Simulation summary

When ordered Hf₀.₂₅Zr₀.₇₅O₂ (I4̄2m) is calculated with PBE, the heat of formation is -3.45 eV per atom.
When a (100)-oriented surface of ordered GaP₀.₄As₀.₆ (Imm2) (5.9 Å film) is calculated with HSE06@PBE, the calculated bandgap is 0.94 eV. Experiment gives bulk GaP0.4As0.6 (alloy, F-43m) a band gap of 1.91 eV (300 K).
When a (112̄0)-oriented surface of ordered In₀.₄Al₀.₆P₀.₄As₀.₆ (R3m) (6.2 Å film) is calculated with PBE, the electron affinity is 4.77 eV.
When a sheet of InTe is calculated with HSE06, the calculated largest Eg near the Fermi energy is 2.111 eV and the calculated energy of the lowest unoccupied state relative to the highest occupied state is 2.111 eV.
When TiO₂ (Pnma) is calculated with MACE-MPA-0+D3(BJ) (machine-learned potential) (remark: doubtful), the cell volume per atom is 17.1 Å^3/atom. Experimentally, TiO2 (P42/mnm) has a volume of 10.41 Å³/atom (diffraction).
We ran PW91 on a neutral As vacancy in In3P2As (I-4m2) (30-atom cell) (remark: doubtful: the moment doesn't fit the electron count, so bands are partly filled on this k-mesh) and found that its calculated energy of the lowest unoccupied state relative to the highest occupied state is 0.000 eV.
We ran PBE+D3(BJ) on Cl substituting for S (site 2 of 2) in Sn3S2Se4 (P3m1) (25% Cl) (remark: doubtful) and found that its cell spin magnetic moment is 0.278 μB and its largest single-site spin moment (m_max) is 0.078 μB.
When the Ta_Sn defect in BaPbSn₂O₆ (I4̄2m) (1 in 6) is calculated with PET-OMat-S (machine-learned potential), the substitution energy is -4.55 eV.